According to DFT (PBEsol), selenium-site tellurium (TeSe) in Cu$_3$TaSe$_4$ (copper tantalum selenide) in P$\bar{4}$3m (sublattice concentration 1/16) has a lattice constant a of 5.612 Å, a mean distance from the doped site to its 4 nearest neighbours of 2.587 Å and a change in volume per atom of 0.953 %.
At the PET-OMAD-S (machine-learned potential) level, a C49 titanium disilicide(100) slab in Cmcm (d$_{slab}$ = 7.0 Å) shows a surface energy of 2.10 J/m2.
At the MACE-MPA-0 (machine-learned potential) level, a Pb$_3$C$_2$Ge(11$\bar{2}$0) slab in P3m1 (d$_{slab}$ = 7.8 Å) shows a surface energy of 0.44 J/m2.
At the r²SCAN+rVV10 level, a (11$\bar{2}$0) slab of CrN (chromium nitride) in P$\bar{6}$m2 (d$_{slab}$ = 5.4 Å) (remark: doubtful: it includes the strain energy of another functional's geometry) shows a surface energy of 3.05 J/m2.
According to PET-OMat-S (machine-learned potential), Al$_3$Cu$_3$Ru$_4$ in C2/m has a shear modulus (Hill average) of 68.81 GPa, a Young's modulus (Hill average) of 183.1 GPa, a Poisson's ratio (Hill average) of 0.330, a longitudinal speed of sound in a polycrystal of 5.654 km/s, a transverse speed of sound in a polycrystal of 2.846 km/s and an elastic Debye temperature of 401.9 K.
At the MACE-MPA-0 (machine-learned potential) level, chromium-site manganese (MnCr) in TiCrN$_2$ in P4/mmm (sublattice concentration 1/8) shows a substitution energy of 0.28 eV.
At the DFT (PBE) level, AlCr$_4$CuTe$_8$ in I$\bar{4}$m2 shows a calculated gap between filled and empty levels of 0.000 eV.
At the DFT (PBEsol) level, a RuMo(11$\bar{2}$0) slab in P$\bar{6}$m2 (d$_{slab}$ = 5.5 Å) shows a mean distance to the nearest neighbour of 2.570 Å, a distance between the film's outermost nuclei of 3.773 Å and a shortest distance between two atoms of 2.560 Å.
According to AM05, tetragonal Ag2LiZn in P4/mmm (remark: doubtful) has a density of states within about 0.4 eV of the Fermi level of 0.310 states/eV per atom and an energy of mixing from AgZn and AgLi in the Pm-3m structure of -34.25 meV/atom.
According to PET-MAD-S 1.6 (machine-learned potential), a 2D sheet of SnScSbTe$_4$ in R3m (1 monolayer) (remark: doubtful: it includes the strain energy of another functional's geometry) has a formation energy of -0.61 eV/atom.
At the r²SCAN+SOC level, a Sn$_4$Pt(001) slab in Ccce (d$_{slab}$ = 12.8 Å) shows a work function of 4.38 eV. In experiments on Sn4Pt (orthorhombic Sn4Pt, Ccce), the work function is 4.7 eV (film, (010) face, photoemission secondary electron cut-off).
At the DFT (PBE) level, an alpha-iron(110) slab (d$_{slab}$ = 17.7 Å) shows a net magnetic moment of 2.23 μB/atom.
At the PBE+D2 level, a (001) slab of MgO (magnesium oxide) in Fm$\bar{3}$m (d$_{slab}$ = 8.4 Å) (remark: doubtful: it includes the strain energy of another functional's geometry) shows a surface energy of 1.29 J/m2. Measurements on it find a surface energy of 1.15 J/m² (rock-salt, (001) face).
At the DFT (PBEsol) level, NiBe in R$\bar{3}$m shows a density of states within about 0.4 eV of the Fermi level of 0.384 states/eV per atom.
At the DFT (PBEsol) level, the (100) surface of Nb2CN in Imm2 (8.9 Å film) shows a surface energy of 3.04 J/m2.
At the MACE-MPA-0 (machine-learned potential) level, a Ga$_2$ZnNi(10$\bar{1}$0) slab in P$\bar{3}$m1 (d$_{slab}$ = 13.3 Å) shows a surface energy of 0.76 J/m2.
According to HSE06+D3(BJ)-ATM, Ta$_4$AsP$_3$ in C2 (remark: doubtful: it includes the strain energy of another functional's geometry) has an energy of mixing from TaAs and TaP in the I41md structure of 12.14 meV/atom.
At the DFT (PBE) level, sulfur-site chlorine (ClS) in Al$_2$HgS$_4$ in P$\bar{4}$2m (12.5% Cl-doped) shows a lattice constant a of 5.221 Å, a lattice constant c of 6.405 Å, a mean distance from the doped site to its 3 nearest neighbours of 2.697 Å and a change in volume per atom of 7.327 %.
According to DFT (PBEsol), aluminum-site zinc (ZnAl) (site 2 of 5) in Al$_{10}$TiNb in P312 (sublattice concentration 1/30) has a lattice constant a of 4.969 Å, a lattice constant c of 8.988 Å, a mean distance from the doped site to its 12 nearest neighbours of 2.833 Å and a change in volume per atom of -0.162 %.
According to PBE+D3(BJ), sulfur-site phosphorus (PS) (site 2 of 2) in Sn$_5$S$_4$Se$_6$ in P$\bar{3}$m1 (8.33% P-doped) has a lattice constant a of 3.793 Å, a lattice constant c of 28.84 Å, a mean distance from the doped site to its 3 nearest neighbours of 2.623 Å and a change in volume per atom of -1.607 %.
At the hybrid DFT (HSE06) level, a (010) slab of Al$_2$O$_3$ (aluminum oxide) in Pbcn (d$_{slab}$ = 9.6 Å) shows a calculated band gap of 4.17 eV. When bulk Al2O3 (α (corundum), R-3c) is measured, the band gap is 9.0 eV (approximate value).
At the DFT (PBEsol) level, a neutral vacant arsenic site (VAs) (next to 2 Ga and 2 In) in AlGa$_2$InAs$_4$ in P$\bar{4}$m2 (64-atom cell, μ$_i$ = μ$_i$(pure element)) shows a formation energy of 2.46 eV.
At the DFT (PBEsol) level, MoHfN$_2$ in P$\bar{6}$m2 (remark: without LO-TO splitting) shows a highest zone-center phonon frequency of 543 cm-1.
According to DFT (PBEsol), Ti$_2$HfN$_3$ in P2/m has a mean distance from Hf to its 6 nearest neighbours of 2.179 Å.